First-principles data

ordered Mg0.5Zn0.5O (#12) by revPBE => calculated bandgap 2.20 eV [observed: Mg0.5Zn0.5O (alloy): band gap 4.5 eV (film, metastable solid solution)]
WTeSe, nanosheet, ε_biax = +2.25% in plane by HSE03 => calculated bandgap 1.50 eV
Ba2ZrTiO6 (P4/mmm), -1.5% biaxial strain in the (001) plane by DFT-LDA => calculated bandgap 1.76 eV [observed: unstrained Ba2ZrTiO6 (alloy, Pm-3m): band gap 3.3 eV (diffuse reflectance)]
sodium molybdenum fluoride Na3MoF6 (#225), at a pressure of 15 GPa by HSE06@PBE => calculated bandgap 2.45 eV
LiInTe2 (R3m), +2% biaxial strain in the (0001) plane, other dimensions held by mBJ => calculated bandgap 0.54 eV [observed: unstrained LiInTe2 (chalcopyrite, I-42d): band gap 1.46 eV]
LaAlPAs (#156) by PBEsol0 => calculated bandgap 1.28 eV
Sn2S2SeTe (#156), uniaxial strain ∥ [0001]: -1.5% by PBE+D3(BJ) => calculated bandgap 0.00 eV
CuAu-ordered Ga2PAs (P-4m2) by AM05 => calculated bandgap 1.11 eV [observed: Ga2PAs (alloy, F-43m): band gap 2.0 eV (300 K)]
lithium gold oxide LiAuO (#70), at a pressure of 10 GPa by DFT (PBE) (remark: doubtful: the gap is so narrow that the bands may be crossed or inverted) => calculated bandgap 0.10 eV
bismuth indium selenide BiInSe3, nanosheet, ε_biax = -1.6% in plane by HSE06@PBE => calculated bandgap 1.87 eV
CsRbFCl (#99), uniaxial strain ∥ [110]: +1.5% by vdW-DF-cx => calculated bandgap 4.98 eV
rhombohedral boron nitride by DFT-LDA => calculated bandgap 3.91 eV [observed: optical gap 5.95 eV (3-layer polytype, 8 K, micro-photoluminescence)]
low-temperature germanium disulfide (#43) by PBE+D3(BJ) => calculated bandgap 2.29 eV [observed: GeS2 (amorphous): optical gap 3.15 eV]
SiSSe (#156) by DFT-LDA => calculated bandgap 0.56 eV
In5AlP4As2 (#8), +3% biaxial strain parallel to (001) by DFT (PBEsol) => calculated bandgap 0.17 eV
ordered SnS0.5Se0.5 (#31) by hybrid DFT (HSE06) => calculated bandgap 0.92 eV